Computed values

WSeTe (P3m1) by DFT-HSE06 -> computed band gap 0.90 eV
Sb$_4$SeTe$_5$ (P1) by PBE+D3(BJ) (remark: doubtful: it relaxed to a cell whose proportions differ from the given one's by over 8%) -> formation energy -0.14 eV atom⁻¹
zincblende NbN by PW91 -> atomic volume 13.5 Å³ per atom; vs measured: NbN (Fm-3m): volume = 10.57 Å³/atom (diffraction)
InBN$_2$ (I$\bar{4}$2d) by PET-OMAD-S (machine-learned potential) -> formation energy -0.39 eV atom⁻¹
AgI (Cmcm) by DFT-PBEsol -> computed band gap 0.46 eV; vs measured: AgI (phase not stated): band gap = 2.8 eV (direct)
CdZn3S4 (Pm) by DFT-HSE06 -> computed direct band gap 3.041 eV; vs measured: Cd0.25Zn0.75S (alloy, P63mc): band gap = 3.2 eV (film, optical absorption)
Bi2ScAlO6 (C2/m) by SCAN -> CBM effective mass 0.23 m₀
Zn2STe (R3m) by PBE+D3 -> reciprocal of the direction-averaged inverse hole effective mass 0.210 m₀
HfTiO$_4$ (Pc), -0.8% biaxial strain in the (001) plane by DFT-PBEsol -> longest Hf bond length in the first coordination shell 2.243 Å, ε$_⊥$ (normal to the (001) plane) 0.775 %
Hf2Ta3WC6 (Cm) by DFT-PBE -> atomic volume 11.5 Å³ per atom
Pb$_3$ZrTi$_2$O$_9$ (Cmm2) by DFT-PBE -> formation energy -2.36 eV atom⁻¹
NaZn2 (P6/mmm) by PBE+D3(BJ) -> atomic volume 17.8 Å³ per atom
Hf$_3$SnO$_8$ (Amm2) by DFT-PBE -> length of lattice vector a 3.572 Å, lattice parameter b 7.235 Å, cell length c 10.62 Å, crystallographic density D$_x$ 9.461 g/cm^3, nearest-neighbor distance averaged over all atoms 2.049 Å
Y2Sc3N5 (C2/m), +1.5% biaxial strain in the (001) plane, other dimensions held by DFT-PBE -> energy relative to the unstrained structure 7.114 meV per atom, average of the two in-plane principal stresses (tension taken as positive) 6.205 GPa
GeSiO$_4$ (Cmmm) by vdW-DF-cx -> CBM effective mass 0.32 m₀
AgAlTe2 (I-42d), +3% uniaxial strain along [100] by DFT (LDA) -> atomic volume 29.1 Å³ per atom; vs measured: unstrained AgAlTe2 (I-42d): volume = 29.31 Å³/atom (diffraction)
ZnSiN$_2$ (P2$_1$/c), -1.5% biaxial strain in the (001) plane by DFT-PBE -> longest Zn bond length in the first coordination shell 2.103 Å, ε$_⊥$ (normal to the (001) plane) 0.971 %
HfVTi$_2$O$_8$ (Cmmm) by DFT-PBE -> magnetization M 0.08 Bohr magnetons per atom
Fe$_2$PI (P$\bar{6}$m2) by PET-OMat-S (machine-learned potential) (remark: without LO-TO splitting) -> ω$_{max}$(Γ) 318 cm-1
LiPtCu (Imma) by DFT-PBE -> formation energy -0.34 eV atom⁻¹
Ge (Fm-3m), at 1.5 GPa by DFT (LDA) -> crystallographic density D$_x$ 6.791 g/cm^3, nearest-neighbor distance averaged over all atoms 2.928 Å, shortest Ge nearest-neighbor distance 2.928 Å; vs measured: Ge (fcc, Fd-3m) at ambient pressure: density = 5.32 g/cm³ (293 K)
SnSiC2 (P63mc), P3m1 order with 50% unlike pairs by DFT-PBE -> crystallographic density D$_x$ 5.312 g/cm^3, nearest-neighbor distance averaged over all atoms 1.961 Å
Zn$_6$TeS$_2$Se$_3$ (C2) by DFT-PBEsol -> computed band gap 1.28 eV
Pb$_3$HfSn$_2$S$_9$ (Cmmm) by DFT-r2SCAN -> formation energy -0.55 eV atom⁻¹